With r²SCAN, we obtain for InAlSe3 [No. 9] a density of 4.59 g/cm³, an energy above competing phases of 16 meV/atom and a cohesive energy of 3.56 eV/atom. With r²SCAN, we obtain for MoTcS2Br2 [No. 44] a calculated band gap of 0.25 eV. Calculations on Ti2Ni2In [No. 127] with GGA-PBE yield a formation energy of -0.41 eV per atom. With HSE, we obtain for AlOCl [Pca21] a calculated band gap of 5.62 eV. Calculations on Na3CuSeCl2 [No. 194] with r2SCAN+rVV10 yield a volume of 21.0 Å³ per atom. With r²SCAN, we obtain for Ca3Y4Te5Br8 [No. 12] a formation energy of -2.00 eV per atom. With r2SCAN+U+rVV10, we obtain for MnNbCl6 [P312] a formation energy of -1.53 eV per atom. Calculations on RbBBrF3 [No. 12] with r2SCAN+rVV10 yield a volume of 20.1 Å³ per atom. With HSE, we obtain for chalcopyrite silver indium telluride a calculated band gap of 0.99 eV. In the lab, it shows a band gap of 1.0 eV (bulk). With GGA-PBE, we obtain for ErFe2B2 [No. 139] (spin polarisation off) a bulk modulus of 121 GPa. With r2SCAN+rVV10, we obtain for Tl3Bi2O4Cl3 [No. 123] a density of 8.24 g/cm³, an energy above competing phases of -10 meV/atom and a cohesive energy of 3.54 eV/atom. With r2SCAN+U, we obtain for manganese metagermanate ilmenite a density of 5.57 g/cm³. Experimentally, MnGeO3 (orthopyroxene (enstatite type), Pbca) has a density of 4.777 g/cm³ (X-ray lattice constants). With r²SCAN, we obtain for RhAuBi4 [No. 8] a density of 11.98 g/cm³, a cohesive energy of 3.06 eV/atom and a states at Fermi level of 0.38 per eV per atom. With r²SCAN, we obtain for WRuB2 [No. 26] a formation energy of -0.23 eV per atom. Calculations on Lu5IrPb4 [P4/mcc] with r²SCAN yield a volume of 26.5 Å³ per atom. Calculations on MoNiP2 [No. 194] with r²SCAN yield a net magnetic moment of 0.00 μB per atom. With r2SCAN+U, we obtain for Co2(PO4)F [No. 12] a density of 3.80 g/cm³ and an energy above competing phases of 44 meV/atom. Calculations on MnTh3Sb3N3 [No. 129] with r²SCAN yield a net magnetic moment of 0.00 μB per atom. Calculations on PbZr3O8 [No. 1] with r²SCAN yield a volume of 11.8 Å³ per atom. With r2SCAN+D3, we obtain for calcium hydroxide [No. 29] a volume of 9.3 Å³ per atom. Experimentally, Ca(OH)2 (P-3m1) has a volume of 10.96 Å³/atom (diffraction). With PBE+U, we obtain for layered Li2MnO3 [C2/m] (remark: the magnetic order is undecided) a largest atomic moment of 2.74 μB, a magnetisation of 0.68 T and a lead of parallel spins over the best other order of 0.0 meV per magnetic atom. Experimentally, it has an ordered moment of 2.296 μB (single crystal, for Mn, 10 K, single-crystal neutron diffraction). Calculations on EuGa3 [Pm-3m] with r²SCAN yield a shear modulus of 45.9 GPa and a Young's modulus of 108 GPa. Calculations on NdRu3Si2 [No. 191] (spin polarisation off) with GGA-PBE yield a volume of 16.6 Å³ per atom. Calculations on cristobalite-type BAsO4 [I-4] with the Bethe-Salpeter equation (on r2SCAN's bands) yield a binding energy of the lowest singlet exciton by the Bethe-Salpeter equation of 1.832 eV, a height of the first bright exciton above the lowest singlet of 0.000 meV, a total oscillator strength of the first bright exciton of 0.24 per nm³, a best-polarised oscillator strength of the first bright exciton of 0.4 per nm³ and a height of the lowest singlet exciton above the lowest triplet of 583.0 meV.